Ag(NH3)CN (Pbcm): theory against experiment

### Volume
| source | value | notes |
|---|---|---|
| r2SCAN+rVV10 | 10.63 Å³/atom | calculated |
| lab | 11.67 Å³/atom | 150 K, diffraction |